DFT results

body-centered cubic sodium
functional: vdW-DF-cx
cell length a: 4.259 angstrom
experiment: a = 4.291 Å (cI2)

HgCr2Se4 (Fd-3m)
functional: optB88-vdW
cell length a: 10.881 angstrom
experiment: a = 10.753 Å (spinel, 298 K)

celestine (strontium sulfate) (No. 62)
functional: optB88-vdW
cell length a: 8.371 angstrom
b lattice parameter: 5.368 angstrom
unit-cell edge length c: 6.894 angstrom
experiment: a = 8.354, b = 5.346, c = 6.867 Å (diffraction, on the paper's own axes)

barium nickel fluoride (No. 36)
functional: HSE06 hybrid DFT
cell length a: 4.154 angstrom
b lattice parameter: 14.700 angstrom
unit-cell edge length c: 5.845 angstrom
experiment: a = 4.14 Å (on the paper's own axes)

EuGeS4Zn (No. 70)
functional: HSE06+D3
cell length a: 12.040 angstrom
b lattice parameter: 20.349 angstrom
unit-cell edge length c: 20.165 angstrom
experiment: a = 12.234, b = 20.398, c = 20.682 Å (296 K, diffraction, on the paper's own axes)

YB4 (P4/mbm)
functional: PBE+D3
cell length a: 7.049 angstrom
unit-cell edge length c: 3.986 angstrom
experiment: a = 7.12, c = 4.04 Å (UB4 type)

strontium hafnate (No. 62)
functional: revPBE
cell length a: 5.883 angstrom
b lattice parameter: 8.277 angstrom
unit-cell edge length c: 5.844 angstrom
experiment: a = 5.765, b = 8.134, c = 5.752 Å (powder, neutron diffraction, on the paper's own axes)

rhombohedral bismuth triiodide
functional: DFT (PBEsol)
cell length a: 7.575 angstrom
unit-cell edge length c: 20.891 angstrom
experiment: a = 7.512, c = 20.7 Å (polycrystal)

Magnéli phase tetravanadium heptoxide
functional: r2SCAN+D4
cell length a: 5.530 angstrom
b lattice parameter: 6.751 angstrom
unit-cell edge length c: 6.953 angstrom
lattice angle α: 64.42 deg
∠(a, c): 70.32 deg
unit-cell parameter γ: 75.20 deg
experiment: a = 5.504 Å (four-circle X-ray diffraction, on the paper's own axes)

GeP4Rb4Se12 (No. 29)
functional: DFT (PBEsol)
cell length a: 14.407 angstrom
b lattice parameter: 7.173 angstrom
unit-cell edge length c: 24.145 angstrom
experiment: a = 14.188, b = 7.357, c = 24.291 Å (293 K, diffraction, on the paper's own axes)

CdSe4SnTl2 (No. 121)
functional: HSE06+D3
cell length a: 7.903 angstrom
unit-cell edge length c: 6.806 angstrom
experiment: a = 8.049, c = 6.857 Å (polycrystal, powder X-ray diffraction)

CeRu2Si2 (No. 139)
functional: rev-vdW-DF2
cell length a: 4.187 angstrom
unit-cell edge length c: 9.647 angstrom
experiment: a = 4.197, c = 9.797 Å (body-centred tetragonal ThCr2Si2 type, diffraction)

beta-iron monoboride (No. 62)
functional: revPBE+D3
cell length a: 5.332 angstrom
b lattice parameter: 2.918 angstrom
unit-cell edge length c: 3.955 angstrom
experiment: a = 5.493 Å (polycrystal, XRD, on the paper's own axes)

srebrodolskite (dicalcium ferrite)
functional: revTPSS
cell length a: 5.424 angstrom
b lattice parameter: 14.730 angstrom
unit-cell edge length c: 5.580 angstrom
experiment: a = 5.39, b = 14.68, c = 5.64 Å (diffraction, on the paper's own axes)

rhombohedral antimony triiodide
functional: RPBE
remark: it relaxed far from the starting structure
cell length a: 8.827 angstrom
unit-cell edge length c: 27.472 angstrom
experiment: a = 7.48 Å (BiI3 type)

Cs2Ge3MgSe8 (No. 19)
functional: DFT (PBEsol)
cell length a: 7.631 angstrom
b lattice parameter: 12.719 angstrom
unit-cell edge length c: 17.758 angstrom
experiment: a = 7.663, b = 12.724, c = 17.772 Å (293 K, diffraction, on the paper's own axes)

FeB-type titanium monosilicide
functional: PBE+D3
cell length a: 6.424 angstrom
b lattice parameter: 3.603 angstrom
unit-cell edge length c: 4.945 angstrom
experiment: a = 6.55, b = 3.64, c = 4.99 Å (published cell of synthetic TiSi, on the paper's own axes)

almandine garnet Al2Fe3O12Si3
functional: vdW-DF3-opt2
cell length a: 11.536 angstrom
experiment: a = 11.526 Å (almandine)

half-Heusler titanium nickel tin (No. 216)
functional: AM05
cell length a: 5.863 angstrom
experiment: a = 5.941 Å (AgAsMg type, powder)

BaCuFSe (No. 129)
functional: r2SCAN0
cell length a: 4.228 angstrom
unit-cell edge length c: 9.149 angstrom
experiment: a = 4.239, c = 9.122 Å

AgRb2S4V (No. 70)
functional: PBE0
cell length a: 5.855 angstrom
b lattice parameter: 13.583 angstrom
unit-cell edge length c: 23.476 angstrom
experiment: a = 5.82, b = 13.359, c = 23.184 Å (diffraction, on the paper's own axes)

GeMg2Se4 (No. 62)
functional: r2SCANh
cell length a: 13.481 angstrom
b lattice parameter: 7.841 angstrom
unit-cell edge length c: 6.329 angstrom

Li2In2GeSe6 (Cc)
functional: r2SCAN meta-GGA
cell length a: 12.868 angstrom
b lattice parameter: 7.540 angstrom
unit-cell edge length c: 12.783 angstrom
∠(a, c): 109.79 deg
experiment: a = 12.723, b = 7.453, c = 12.67 Å (single crystal, 296 K, single-crystal diffraction, on the paper's own axes)

antifluorite potassium selenide
functional: rVV10
cell length a: 7.668 angstrom
experiment: a = 7.695 Å (CaF2 type)

fluorite-type LuH2 (Fm-3m)
functional: r2SCAN+D3
cell length a: 4.968 angstrom
experiment: a = 5.033 Å (cubic fluorite-type, powder)

Ba3Se9Ta2 (No. 14)
functional: r2SCAN meta-GGA
cell length a: 7.433 angstrom
b lattice parameter: 12.557 angstrom
unit-cell edge length c: 17.756 angstrom
∠(a, c): 97.15 deg
experiment: a = 7.358, b = 12.374, c = 17.593 Å (monoclinic Ba3TM2Se9 type, 273 K, single-crystal XRD, on the paper's own axes)

cesium triborate (No. 19)
functional: PBE+D3
cell length a: 5.995 angstrom
b lattice parameter: 8.478 angstrom
unit-cell edge length c: 9.797 angstrom
experiment: a = 6.18, b = 8.48, c = 9.17 Å (diffraction, on the paper's own axes)

rubidium iron molybdate (No. 164)
functional: vdW-DF-cx
cell length a: 5.714 angstrom
unit-cell edge length c: 7.393 angstrom
experiment: a = 5.69, c = 7.48 Å

neodymium ditelluride (No. 129)
functional: HSE06 hybrid DFT
cell length a: 4.481 angstrom
unit-cell edge length c: 9.132 angstrom
experiment: a = 4.377, c = 9.06 Å (Cu2Sb type)

Ba3InS4Cl (I4/mcm)
functional: vdW-DF3-opt2
cell length a: 8.299 angstrom
unit-cell edge length c: 14.408 angstrom
experiment: a = 8.361, c = 14.381 Å (296 K, diffraction)

EuGa2Se4 (No. 70)
functional: optB86b-vdW
cell length a: 12.833 angstrom
b lattice parameter: 21.164 angstrom
unit-cell edge length c: 21.331 angstrom
experiment: a = 12.736, b = 21.336, c = 21.579 Å (diffraction, on the paper's own axes)

CdI2-type germanium diiodide (No. 164)
functional: revPBE
remark: it relaxed far from the starting structure
cell length a: 4.369 angstrom
unit-cell edge length c: 9.598 angstrom
experiment: a = 4.245 Å (CdI2 type)